First-principles data

rhombohedral Nd2CoGaO6 [R-3, No. 148], spin polarisation off by r²SCAN+U => crystal density 7.71 g/cm³
GaAsCl [P-3m1] by r²SCAN+rVV10 => VB1–VB2 splitting at the VBM 0.00 eV, closest approach in energy of the next band to the lowest conduction band in the vicinity of the CBM 0.67 eV, closest approach in energy of the top valence band to the next lower band around the VBM 0.00 eV, average in-plane me* 0.11 m0
Li5AuN2 [P-3m1] by r2SCAN meta-GGA => magnetization M 0.0 μB/atom
BePH [P4/nmm] by r²SCAN, of the electrons alone => n 2.286, double refraction 0.403
orthorhombic CuHg2S2I [Cmc21, No. 36] by r²SCAN+rVV10 => ΔEf -0.2 eV atom⁻¹
rhombohedral NaCu3Te2 [R-3m, No. 166] by r²SCAN, of the electrons alone, at long wavelengths => double refraction 0.585
hexagonal Ba2(NO3)(OH)3 [P-62m, No. 189] by r2SCAN meta-GGA => ΔEf -1.7 eV atom⁻¹
orthorhombic ZrGeTe4 [Cmc21, No. 36] by HSE06 hybrid DFT => theoretical energy gap 0.8 eV [experiment: band gap 0.5 eV (photoresponse onset)]